{"compound": "MoNiP2", "space_group": "P6_3/mmc", "method": "r2SCAN", "calculated energy gap [eV]": 0.00}
{"compound": "NaCuO2", "space_group": "Cmcm", "system": "(021) surface plane", "method": "r²SCAN+U", "IP [eV]": 5.58}
{"compound": "Na2HgTe", "space_group": "Fm-3m", "system": "(110) surface", "method": "r²SCAN+rVV10", "surface energy [J m⁻²]": 0.37}
{"compound": "V4Os", "space_group": "P4_2/m", "method": "r2SCAN", "G-modulus [GPa]": 89, "modulus of elasticity [GPa]": 237}
{"compound": "α-AgGaO2", "space_group": "R-3m", "method": "r²SCAN+rVV10", "D_calc [g cm⁻³]": 7.35, "energy above the lowest-energy combination of other phases [meV per atom]": -67, "E_coh per atom [eV atom⁻¹]": 4.44}
{"compound": "ZrMo2C2", "space_group": "R-3m", "method": "r2SCAN", "D_calc [g cm⁻³]": 8.10, "energy above the lowest-energy combination of other phases [meV per atom]": 80, "E_coh per atom [eV atom⁻¹]": 6.84, "density of states at the Fermi energy [per eV per atom]": 0.52}
{"compound": "KAlSe2", "space_group": "I4/mcm", "system": "(110) surface", "method": "r2SCAN", "remark": "may be polar", "surface energy [J m⁻²]": 1.02}
{"compound": "TiS", "space_group": "Pmmn", "method": "r²SCAN+rVV10", "volume per atom [Å^3/atom]": 14.7, "observed": "TiS (R-3m): volume = 14.86 Å³/atom (diffraction)"}
{"compound": "HgAlSiAs3", "space_group": "C222", "method": "HSE06", "calculated energy gap [eV]": 0.75}
{"compound": "Gd3IrTe2", "space_group": "P2_1/m", "method": "r²SCAN+rVV10", "highest magnetic moment on any atom [μ_B]": 7.18, "Js [T]": 0.52, "absolute DOS spin polarization at EF [%]": 9, "energy of the lowest non-ferromagnetic order relative to the ferromagnetic state [meV per magnetic atom]": -10}
{"compound": "MgCd3Te4", "space_group": "I-42m", "system": "(102) surface plane", "method": "r²SCAN+rVV10", "IP [eV]": 5.67}
{"compound": "ZnTa3S6", "space_group": "P2_1/m", "method": "PBEsol", "ΔHf [eV atom⁻¹]": -0.99}
{"compound": "ThPt12", "space_group": "R-3m", "method": "r2SCAN", "G-modulus [GPa]": 83, "modulus of elasticity [GPa]": 223}
{"compound": "SrPbTe2", "space_group": "P4/mmm", "method": "HSE06", "calculated energy gap [eV]": 1.54}
{"compound": "LuZrGa4", "space_group": "I-4m2", "system": "(116) surface plane", "method": "r2SCAN", "remark": "perhaps lowered by a distortion", "surface energy [J m⁻²]": 1.22}
{"compound": "TiSiO4", "space_group": "Cmcm", "method": "r2SCAN", "D_calc [g cm⁻³]": 3.55, "energy above the lowest-energy combination of other phases [meV per atom]": 140, "E_coh per atom [eV atom⁻¹]": 6.49}